Computed values

## NaH (space group Fm-3m)
revPBE+D3 results
volume: 13 Å³ per atom
measured: volume 14.53 Å³/atom (diffraction)

## A15 Zr$_{3}$Au (space group Pm$\bar{3}$n)
revPBE+D3 results
volume: 20 Å³ per atom
measured: volume 20.64 Å³/atom (diffraction)

## haydeeite (Cu$_{3}$Mg(OH)$_{6}$Cl$_{2}$)
vdW-DF3-opt2 results
volume: 11 Å³ per atom
measured: volume 10.88 Å³/atom (293 K, diffraction)

## K2WO4 (space group C2/m)
LAK results
volume: 18 Å³ per atom
measured: volume 18.36 Å³/atom (diffraction)